Computed values

Calculations on Cu$_{2}$SnBr$_{6}$ [#148] with PET-OMAD-S+D3(BJ) (machine-learned potential) (remark: without LO-TO splitting) yield a highest optical phonon frequency at Γ of 223 1/cm.
With PET-OMat-S (machine-learned potential), we obtain for La$_{2}$Fe$_{3}$ [#164] (remark: doubtful: it relaxed to a cell whose proportions differ from the given one's by over 8%; without LO-TO splitting) a highest optical phonon frequency at Γ of 261 1/cm.
With PET-OMat-S (machine-learned potential), we obtain for In$_{3}$Al$_{2}$N$_{2}$P$_{3}$ [#160] (remark: without LO-TO splitting) a highest optical phonon frequency at Γ of 682 1/cm.
Calculations on Sc$_{4}$Pt$_{3}$Ga [#166] with PET-OMat-S (machine-learned potential) (remark: without LO-TO splitting) yield a highest optical phonon frequency at Γ of 236 1/cm.
With GGA-PBEsol, we obtain for Mg$_{2}$Cd$_{3}$S$_{3}$Te$_{2}$ [#160] (remark: without LO-TO splitting) a highest optical phonon frequency at Γ of 362 1/cm.
With SevenNet-l3i5 (machine-learned potential), we obtain for BaCa$_{3}$Ge$_{2}$ [#26] (remark: without LO-TO splitting) a highest optical phonon frequency at Γ of 185 1/cm.
Calculations on Mn$_{5}$Ni [#189] with MACE-MPA-0 (machine-learned potential) (remark: without LO-TO splitting) yield a highest optical phonon frequency at Γ of 223 1/cm.
Calculations on Sc$_{2}$Ni$_{3}$Si [#194] with PET-OMat-S (machine-learned potential) (remark: without LO-TO splitting) yield a highest optical phonon frequency at Γ of 377 1/cm.
Calculations on La$_{3}$Pt$_{2}$NiIn$_{3}$ [#189] with GGA-PBEsol (remark: without LO-TO splitting) yield a highest optical phonon frequency at Γ of 180 1/cm.
Calculations on CaPdCuGa2 [I-4m2] with GGA-PBEsol (remark: without LO-TO splitting) yield a highest optical phonon frequency at Γ of 230 1/cm.
Calculations on Fe$_{5}$Si [#65] with r²SCAN (remark: doubtful: it relaxed to a cell whose proportions differ from the given one's by over 8%; without LO-TO splitting) yield a highest optical phonon frequency at Γ of 351 1/cm.
In the lab, SnTiO3 (R-3) shows a highest zone-centre phonon of 706 cm⁻¹ (powder, 300 K, Raman). With GGA-PBEsol, we obtain for SnTiO3 [P21/m] (remark: without LO-TO splitting) a highest optical phonon frequency at Γ of 770 1/cm.
With rVV10, we obtain for Sb$_{4}$STe$_{5}$ [#12] (remark: without LO-TO splitting) a highest optical phonon frequency at Γ of 165 1/cm.
With PET-OMAD-S (machine-learned potential), we obtain for LaScIn [#129] (remark: without LO-TO splitting) a highest optical phonon frequency at Γ of 198 1/cm.
With GGA-PBEsol, we obtain for GdZnSn$_{2}$ [#129] (remark: without LO-TO splitting) a highest optical phonon frequency at Γ of 170 1/cm.
With GGA-PBEsol, we obtain for Y$_{4}$Ga$_{2}$N [#139] (remark: without LO-TO splitting) a highest optical phonon frequency at Γ of 473 1/cm.